DFT results

| Compound | Symmetry | Functional | Result | expt. |
|---|---|---|---|---|
| Hf₉Re₄Fe | P6₃/mmc, no. 194 | r2SCAN | average partial charge on hafnium by Bader partitioning 1.02 e; average partial charge on rhenium by Bader partitioning -1.67 e; average partial charge on iron by Bader partitioning -2.49 e | - |
| Fr₂KScBr₆ | Fm3̄m, no. 225 | r²SCAN+rVV10 | ⟨V_Bader⟩(Fr) 46.4 Å^3; ⟨V_Bader⟩(K) 19.3 Å^3; ⟨V_Bader⟩(Sc) 10.2 Å^3; ⟨V_Bader⟩(Br) 41.3 Å^3 | - |
| Ca₆RuGa₂ | P6̄2m, no. 189 | r2SCAN | compression modulus 36 GPa | - |
| SnSeS | Pmn2₁, no. 31 | r²SCAN+rVV10 | Sn 5s PDOS per atom integrated over occupied states 1.2; barycentre of the filled part of the Sn 5s band referenced to the valence band edge Ev -7.58 eV; Sn 5p PDOS per atom integrated over occupied states 2.0; Se 4p PDOS per atom integrated over occupied states 4.4; barycentre of the filled part of the Se 4p band referenced to the valence band edge Ev -1.91 eV; S 3p PDOS per atom integrated over occupied states 4.6 | - |
| HgCoCl₄ | P4̄2c, no. 112 | r²SCAN+U+rVV10 | Hg 5d PDOS per atom integrated over occupied states 10; barycentre of the filled part of the Hg 5d band referenced to the valence band edge Ev -5.52 eV; Co 3d PDOS per atom integrated over occupied states 7.2; barycentre of the filled part of the Co 3d band referenced to the valence band edge Ev -2.99 eV; Cl 3p PDOS per atom integrated over occupied states 5.6; barycentre of the filled part of the Cl 3p band referenced to the valence band edge Ev -2.02 eV | - |
| Cs2KCd2Cl7 | I4/mmm | r²SCAN+rVV10 | in-plane (ab) electron effective mass 0.35 m_0; me*[001] 1.7 m_0 | - |
| MnPd₄Au₂ | P1, no. 1 | r2SCAN | electronic density of states N(EF) with SO coupling 0.42 per eV per atom | - |
| Na₂UBr₆ | P3̄1m, no. 162 | r²SCAN+rVV10 | V/N 32.0 Å3/atom | Na2UBr6 (P-3m1): volume = 33.07 Å³/atom (diffraction) |